DFT results

SevenNet-0 (machine-learned potential) gives monoclinic MnFeAlSb [P2$_{1}$] a K$_{0}$ of 101 GPa. PBE predicts that CuPt-ordered InGaAs2 [R3m] (+3% biaxial strain in the (0001) plane) (remark: without LO-TO splitting) has a top zone-centre optical mode of 237 cm-1. LDA gives Sr6PbSnO2 [P4/mmm] (+1% uniaxial strain along [100]) a c lattice constant of 10.07 Å, a density ρ of 5.680 g/cm³, an average nearest-neighbor distance of 2.731 Å, a smallest first-neighbour distance of oxygen of 2.512 Å, a longest O bond length in the first coordination shell of 2.548 Å and an average strain perpendicular to the loading direction of -0.195 %. rev-vdW-DF2 predicts that MgCdCu2O4 [P4mm] (at 7.5 GPa) has a N(E) within ~0.2 eV of E$_{F}$ of 0.293 states/eV per atom. vdW-DF-cx predicts that cubic Rh$_{2}$Sb [Fm-3m] has an atomic volume of 18.3 Å3/atom. Experimentally, Rh2Sb (Pnma) has a volume of 15.89 Å³/atom (diffraction). vdW-DF gives tetragonal ordered In$_{0.75}$Ga$_{0.25}$Te [I422] (+2.25% biaxial strain in the (001) plane) an elastic strain energy of 4.235 meV/atom and a half-trace of the in-plane stress tensor (compression negative) of 0.727 GPa. PBEsol predicts that rhombohedral NaBiTe$_{2}$ [R3m] has an E$_{f}$ of -0.30 eV/atom. HSE06@PBE predicts that monoclinic ordered Ge$_{0.5}$Si$_{0.5}$O$_{2}$ [P2$_{1}$/c] (+0.5% uniaxial strain along [010]) has a theoretical band-gap energy of 4.95 eV. PBEsol predicts that rhombohedral Y$_{3}$Sc$_{4}$N$_{7}$ [R-3m] (R-3m order with 43% unlike pairs) has a K$_{0}$ of 191 GPa. PBE gives rhombohedral indium(III) hydride [R-3c] (on the lattice of RuH3) an average nearest-neighbor distance of 1.737 Å and an average of the 6 shortest interatomic distances from the In site of 1.916 Å. PBEsol gives cobalt blue (CoAl$_{2}$O$_{4}$) (remark: not the ground state) a density ρ of 4.441 g/cm³, an average nearest-neighbor distance of 1.921 Å, a unit-cell edge length a of 8.088 Å and an average of the 4 shortest interatomic distances from the Co site of 1.945 Å. In the lab, CoAl2O4 (Fd-3m) shows a density of 4.5 g/cm³ (spinel, X-ray density) and a = 8.097 Å (spinel, powder, XRD Rietveld refinement). PBE gives orthorhombic HfTiGe$_{2}$Si$_{2}$ [F222] (+2.4% biaxial strain in the (001) plane) an atomic volume of 16.8 Å3/atom. PBEsol gives rhombohedral GaScO$_{3}$ [R-3c] (on the lattice of InScO3) an average nearest-neighbor distance of 1.911 Å and an average of the 3 shortest interatomic distances from the Ga site of 1.846 Å. r²SCAN gives B2 CoFe [Pm-3m] a N(E) within ~0.2 eV of E$_{F}$ of 0.377 states/eV per atom, a mean Fermi speed of 6.255 10⁵ m/s, a spin polarization near E$_{F}$ of -32.29 % and a largest on-site spin moment of 2.992 μB. In the lab, it shows an ordered moment of 2.9 μB (for Fe). r²SCAN gives orthorhombic NaLiGa$_{2}$Se$_{4}$ [C222$_{1}$] a directionally averaged hole effective mass (harmonic mean) of 0.653 m_0. LAK predicts that orthorhombic ordered Hf$_{0.5}$Ti$_{0.5}$O$_{2}$ [P2$_{1}$2$_{1}$2] has a theoretical minimum direct energy gap of 3.275 eV. PBE gives rhombohedral Cd$_{4}$Be$_{3}$SeTe$_{6}$ [R3m] an E$_{f}$ of -0.35 eV/atom. PBE gives LiH [Fm-3m] (-1% uniaxial strain along [111]) an elastic strain energy of 0.326 meV/atom and an axial stress under uniaxial loading (tensile positive) of -1.020 GPa. CHGNet 0.3.0 (machine-learned potential) gives tetragonal KScTi$_{2}$O$_{6}$ [I-42m] (at 6 GPa) an atomic volume of 10.9 Å3/atom. SCAN gives trigonal ordered In$_{0.5}$Ga$_{0.5}$N [P3m1] an average electron effective mass of 0.08 m_0. r2SCAN+SOC gives rock-salt niobium(III) nitride (remark: doubtful: it includes the strain energy of another functional's geometry) an energy relative to the WC-type phase of 225.2 meV/atom. optB88-vdW predicts that rhombohedral ordered Hf$_{0.75}$Ti$_{0.25}$N [R-3m] (+1% biaxial strain in the (0001) plane) has an atomic volume of 11.4 Å3/atom. PBEsol gives Cu2PbO2 [C2/c] (+2.25% shear strain between [001] and [010]) a theoretical minimum direct energy gap of 0.734 eV. Experimentally, unstrained Cu2PbO2 (C2/c) has a band gap of 1.7 eV (powder, optical measurement). PET-OMAD-S (machine-learned potential) gives delta-tungsten mononitride [P-6m2] (-1.5% biaxial strain in the (0001) plane) an elastic strain energy of 7.434 meV/atom and a half-trace of the in-plane stress tensor (compression negative) of -8.186 GPa. HSE06 gives tetragonal ordered InAs$_{0.5}$Sb$_{0.5}$ [P-4m2] (at 1.5 GPa) a theoretical band-gap energy of 0.00 eV. Measurements on InAs0.5Sb0.5 (alloy, zinc blende, F-43m) find a band gap of 0.11 eV (film, 5 K, magneto-infrared transmission). PBEsol gives a sheet of GeSnTe4 (remark: without LO-TO splitting) a top zone-centre optical mode of 179 cm-1. SevenNet-0 (machine-learned potential) gives orthorhombic diniobium pentoxide [Pmm2] (-0.5% biaxial strain in the (010) plane) an elastic strain energy of 0.910 meV/atom and a half-trace of the in-plane stress tensor (compression negative) of -2.235 GPa. r²SCAN gives a 2D sheet of ordered GaSe$_{0.25}$S$_{0.75}$ (+0.8% uniaxial strain in its plane, at right angles to a shortest lattice vector) an elastic strain energy of 0.352 meV/atom and a uniaxial stress (tension positive) of 0.636 N/m. PBE predicts that triclinic MnAlO$_{3}$ [P-1] (-2.4% biaxial strain in the (001) plane) has a theoretical minimum direct energy gap of 1.269 eV. WC predicts that Heusler Rh$_{2}$CuSn has a N(E) within ~0.2 eV of E$_{F}$ of 0.404 states/eV per atom and a mean Fermi speed of 5.039 10⁵ m/s. MACE-MPA-0 (machine-learned potential) predicts that tetragonal Ba$_{2}$HgZnO$_{4}$ [P4/mmm] (+2% biaxial strain in the (001) plane) has an atomic volume of 19.9 Å3/atom. r²SCAN gives rhombohedral scandium(III) fluoride [R-3c] (on the lattice of InF3) an average nearest-neighbor distance of 2.029 Å and an average of the 6 shortest interatomic distances from the Sc site of 2.029 Å.